DFT results

| Crystal | Space group | Case | Theory | Remark | Result | lab value |
|---|---|---|---|---|---|---|
| V6Ge2P | P-62m | - | DFT-PBEsol | - | mean atomic volume 13 A^3/atom | - |
| Nb2CoAl8 | P4/mmm | - | HISS+SOC | - | average DOS within approximately ±0.4 eV of the Fermi level 0.369 states/eV per atom | - |
| HgPSeS2 | C2/m | - | r2SCAN+D3(BJ) | - | E_form -0.3 eV/atom | - |
| CdHgZn2TeSe3 | Cm | - | DFT-HSE06 | - | largest normal-mode wavenumber at the simulation cell's Brillouin-zone center 192.1 cm-1; ΔE_mix vs. P-42m CdHgZn2Se4 and P-42m CdHgZn2Te4 13.63 meV atom⁻¹ | - |
| Nb3IrRu2 | P4/mmm | - | MS0 | - | average DOS within approximately ±0.2 eV of the Fermi level 0.772 states/eV per atom | - |
| YZn3Cu2 | Cmmm | - | DFT-HSE06 | - | compression modulus 88 GPa | - |
| CoGa | P2_13 | - | DFT-HSE06 | doubtful: the run may have ended in a false, metastable or unconverged electronic or spin state; without LO-TO splitting | highest phonon wavenumber at q = 0 (without LO–TO splitting) 386 cm-1 | - |
| MgZn7S2O6 | P3m1 | - | SevenNet-l3i5 (machine-learned potential) | - | compression modulus 103 GPa | - |
| CsKAuP | Ama2 | on the lattice of RbKAuP | DFT-PBEsol | doubtful | ε(0) 14 | - |
| BaRh2GeAs | I4mm | -1.5% biaxial strain in the (001) plane | DFT-r2SCAN | - | strain along the (001) plane normal 1.724 % | - |
| La3ScO6 | R-3 | - | MACE-MPA-0 (machine-learned potential) | - | largest normal-mode wavenumber at the simulation cell's Brillouin-zone center 531.4 cm-1 | - |
| AgHg2LuSe2S2 | Cm | - | DFT-HSE06 | - | calculated bandgap 0.8 eV | - |
| Sc3InN4 | Pmmm | - | DFT-r2SCAN | - | compression modulus 205 GPa | - |
| La2CrMoO8 | C2 | +3% uniaxial strain along [001] | SevenNet-0 (machine-learned potential) | - | lowest Γ-point phonon frequency excluding acoustic modes (imaginary reported as negative) 57.87 cm-1 | - |
| BaMo2O4 | Cmcm | - | DFT-PBEsol | - | average DOS within approximately ±0.4 eV of the Fermi level 0.314 states/eV per atom; GH 104.5 GPa; Hill Young's modulus EH 267.6 GPa; largest normal-mode wavenumber at the simulation cell's Brillouin-zone center 590.3 cm-1; ν_VRH 0.281; longitudinal wave velocity of the polycrystalline aggregate 6.691 km s⁻¹ | - |
| YScSb2O8 | I-4m2 | - | MACE-MPA-0 (machine-learned potential) | - | C44 46.97 GPa; largest normal-mode wavenumber at the simulation cell's Brillouin-zone center 809.9 cm-1; ν_VRH 0.331; longitudinal wave velocity of the polycrystalline aggregate 6.274 km s⁻¹; transverse elastic wave velocity in the polycrystal 3.152 km s⁻¹; Debye temperature (elastic) 433.9 K | - |
| Ta4Ni3 | P6/mmm | - | PET-OMat-S (machine-learned potential) | - | mean atomic volume 15 A^3/atom | - |
| C40 TiSi2 | P6222 | - | DFT-PBEsol | without LO-TO splitting | highest phonon wavenumber at q = 0 (without LO–TO splitting) 393 cm-1 | - |
| La2Ag2O5 | C2/m | at 4 GPa | DFT-HSE06 | - | average DOS within approximately ±0.2 eV of the Fermi level 0.188 states/eV per atom | - |
| Ba4PtP | P2/m | -0.5% biaxial strain in the (010) plane | DFT-r2SCAN | - | lowest Γ-point phonon frequency excluding acoustic modes (imaginary reported as negative) 46.53 cm-1 | - |
| KIrS2 | R3m | - | RPA@r2SCAN | - | E_form -0.9 eV/atom | - |
| In4Se5S | Cm | +2.4% uniaxial strain along [010] | r2SCAN+D3(BJ) | without LO-TO splitting | highest phonon wavenumber at q = 0 (without LO–TO splitting) 289 cm-1 | - |
| BiNbO4 | C2/c | - | DFT-HSE06 | - | E_form -2.1 eV/atom | - |
| Ag2In2Se3Te | C2 | - | HISS | - | calculated bandgap 1.3 eV | - |
| zinc-blende CoN | - | at 12 GPa | PBEsol+DMFT | - | largest long-lived d-shell local moment in the paramagnetic state 0.237 μ_B; maximum instantaneous local moment of a d shell 1.610 μ_B; quasiparticle mass enhancement 1/Z 1.404 | - |
| ZnPSe2S | P-1 | - | HSE06+D3(BJ) | - | calculated minimum direct energy gap 2.888 eV | - |
| Sr2LuSbO6 | C2/m | - | WC | doubtful: it includes the strain energy of another functional's geometry | E_form -2.8 eV/atom | - |
| CsYCdCl6 | P312 | - | PBE0-1/3 | - | calculated minimum direct energy gap 7.081 eV; GH 5.48 GPa; Hill Young's modulus EH 14.53 GPa; C11 28.50 GPa; C12 14.64 GPa; C13 9.26 GPa | - |
| KVI3 | P6_3/mmc | - | DFT-PBEsol | not the ground state | net magnetic moment μ 0.6 μB per atom | - |
| InAl2N3 | P-3m1 | +0.8% uniaxial strain along [11-20] | SG4 | - | E(ε) − E(0) 0.693 meV atom⁻¹; uniaxial tensile stress (negative in compression) 3.005 GPa | - |
| ZrGa2 | P6/mmm | - | DFT (LDA) | - | mean atomic volume 17 A^3/atom | ZrGa2 (Cmmm): volume = 17.69 Å³/atom (diffraction) |
| Na2LaBiS4 | P2/m | - | DFT (LDA) | doubtful | me* 0.30 m0 | - |